{"formula": "NbO10TaV2", "sg": "P1, no. 1", "xc": "PBE", "calculated band gap [eV]": 1.69}
{"formula": "γ-cesium lead iodide", "case": "(010) face, 7.3-Å-thick slab", "xc": "HSEsol", "electron affinity [eV]": 3.34}
{"formula": "tin(IV) fluoride (SnF4)", "sg": "I4/mmm, no. 139", "case": "ε_biaxial = +0.8%, strain plane (001)", "xc": "HSE06+D3(BJ)", "calculated widest gap near the Fermi level [eV]": 5.275, "calculated gap between filled and empty levels [eV]": 5.275}
{"formula": "barium hydride (BaH2)", "sg": "Fm-3m, no. 225", "case": "K_Ba center, 1/16 substitution", "xc": "SevenNet-l3i5 (machine-learned potential)", "substitution energy [eV]": 1.72}
{"formula": "MgS2", "sg": "R-3m", "case": "(11-20) surface, 9.8 Å film", "xc": "vdW-DF-cx", "ionization energy [eV]": 4.89}
{"formula": "AlAs4BGa2", "sg": "Pm, no. 6", "xc": "PBEsol+D3(BJ)", "mean electron mass [m_e]": 0.22}
{"formula": "15R-zinc sulfide", "case": "Ga_Zn center (site 4 of 5), 1/20 substitution", "xc": "PBE0", "calculated gap between filled and empty levels [eV]": 0.000}
{"formula": "rock-salt CaS", "sg": "Fm-3m", "xc": "BLYP", "calculated widest gap near the Fermi level [eV]": 2.376, "calculated gap between filled and empty levels [eV]": 2.376, "expt.": "band gap 4.41 eV"}
{"formula": "4H-SiC", "sg": "P63mc", "case": "(10-10) surface, 8.1 Å film, hydrogen-capped", "xc": "WC", "ionization energy [eV]": 5.01}
{"formula": "HfMoO5", "sg": "Pmc21, no. 26", "xc": "PBEsol", "mean electron mass [m_e]": 2.19}
{"formula": "ScIn3Si4O14", "sg": "C2", "xc": "PBEsol", "volume [Å³/atom]": 11.9}
{"formula": "Co4Nb4Pb3Sn", "sg": "P-43m, no. 215", "xc": "PW91", "remark": "doubtful: it includes the strain energy of another functional's geometry", "energy of formation [eV/atom]": -0.08}
{"formula": "BaO6SrTiZr", "sg": "F-43m, no. 216", "xc": "PBE", "energy of formation [eV/atom]": -3.20}
{"formula": "AgF6GeK", "sg": "F-43m, no. 216", "case": "Sb_Ge center, 1/4 substitution", "xc": "PBE", "remark": "doubtful", "substitution energy [eV]": 1.57}
{"formula": "WMoSi4", "sg": "Cmmm", "xc": "LDA", "bulk modulus [GPa]": 233}
{"formula": "MgTa2O6", "sg": "P42/mnm", "case": "(100) surface, 9.5 Å film", "xc": "PBE", "mean distance to the nearest neighbour [Å]": 1.932, "distance between the film's outermost nuclei [Å]": 9.295, "shortest distance between two atoms [Å]": 1.823}
{"formula": "Al2Cu", "sg": "P-3m1, no. 164", "case": "neutral C_i center, 27-atom host supercell", "xc": "r2SCAN", "largest shift of a host atom [Å]": 0.109}
{"formula": "tantalum pentoxide (Ta2O5)", "sg": "Cmmm, no. 65", "case": "Hf_Ta center, 1/8 substitution", "xc": "PBEsol", "remark": "doubtful", "substitution energy [eV]": 0.32}
{"formula": "Al3CuIrNi", "sg": "P4mm, no. 99", "case": "(110) face, 8.4-Å-thick slab", "xc": "SevenNet-0 (machine-learned potential)", "surface energy [J/m2]": 1.23}
{"formula": "TaNb3V2C6", "sg": "C2/m", "case": "(100) surface, 9.2 Å film", "xc": "r2SCAN", "surface energy [J/m2]": 3.07}
{"formula": "boron nitride (BN)", "sg": "P-6m2, no. 187", "case": "C_N center (site 1 of 2), 4.17% C substitution", "xc": "r2SCAN+rVV10", "net spin moment of the cell [μB]": 1, "largest spin moment on one atom [μB]": 0.311}
{"formula": "CdLiPt3Zn3", "sg": "P-4m2, no. 115", "case": "Au_Li center, 1/4 substitution", "xc": "PET-OMat-S (machine-learned potential)", "substitution energy [eV]": 1.21}
{"formula": "CdTe3Zn2", "sg": "I-4m2, no. 119", "case": "(100) face, 4.4-Å-thick slab", "xc": "r2SCAN", "ionization energy [eV]": 5.53}
{"formula": "hcp copper", "sg": "P63/mmc, no. 194", "xc": "EAM (force field)", "volume [Å³/atom]": 11.8, "expt.": "Cu (Fm-3m): volume 11.81 Å³/atom (diffraction)"}